Compound & Symmetry & Case & Method & Volume [Å³/atom] & measured \\
\hline
HgCd2S2Te & Cm & pressurized to 3 GPa & PET-OMat-S (machine-learned potential) & 27.8 & - \\
tungsten disilicide & Pnma & - & PET-OMat-S (machine-learned potential) & 14.3 & WSi2 (I4/mmm): volume = 13.48 Å³/atom (diffraction) \\
AlGaS2Se & Cmc21 & +1.6% biaxial strain in the (010) plane & rev-vdW-DF2 & 21.2 & - \\
TaGd6O12 & R-3 & - & DFT (PBEsol) & 13.8 & - \\
Hf6CN5 & C2/m & -2.4% uniaxial deformation along [010] & MACE-MPA-0 (machine-learned potential) & 11.6 & - \\
In3Pt7 & C2/m & pressurized to 2.5 GPa & DFT (PBEsol) & 16.0 & - \\
Sc3Ru2Ga & P4/mmm & +1% biaxial strain in the (001) plane & MACE-MPA-0 (machine-learned potential) & 17.5 & - \\
BaSrMg2Ag2 & Cmmm & - & DFT (PBEsol) & 28.8 & - \\
L12 trinickel aluminide & - & - & MACE-MPA-0 (machine-learned potential) & 11.3 & - \\
Zr4C2NO & Imma & - & DFT (PBEsol) & 12.3 & - \\
Ag3FrS2 & P-3m1 & - & DFT (r2SCAN) & 32.3 & - \\
rock-salt yttrium monoselenide & - & +1.6% uniaxial deformation along [001] & SevenNet-l3i5 (machine-learned potential) & 24.5 & unstrained YSe (Fm-3m): volume = 23.19 Å³/atom (diffraction) \\
Fe3MnN4 & Fmm2 & - & MACE-MPA-0 (machine-learned potential) & 9.8 & - \\
Re3VS4Te4 & R3m & - & MACE-MPA-0 (machine-learned potential) & 22.0 & - \\
C2H5AsO2 & P1 & pressurized to 4 GPa & optPBE-vdW & 9.4 & - \\
Mn3Sr2Sb2O2 & I4/mmm & spin-restricted & DFT (r2SCAN) & 18.0 & - \\
WSiC2 & P63mc & - & PET-OMAD-S (machine-learned potential) & 11.5 & - \\
UCo2P2 & P4/nmm & - & DFT (PBEsol) & 13.3 & - \\
Cd2Sn4S3Se3 & C2/m & pressurized to 6 GPa & PET-OMAD-S (machine-learned potential) & 21.7 & - \\
Zn3Mg2S2Te3 & R3m & -1% uniaxial deformation along [1-100] & DFT (r2SCAN) & 26.3 & - \\
Lu2S2Te & Immm & - & DFT (PBEsol) & 27.2 & - \\
germanium dioxide & C2/m & - & MACE-MPA-0 (machine-learned potential) & 10.3 & GeO2 (P42/mnm): volume = 9.23 Å³/atom (diffraction) \\
Mn4GeC2As & P-6m2 & - & PET-OMat-S (machine-learned potential) & 11.4 & - \\
α-KrF2 & I4/mmm & at 4 GPa & HSE06+D3 & 16.0 & - \\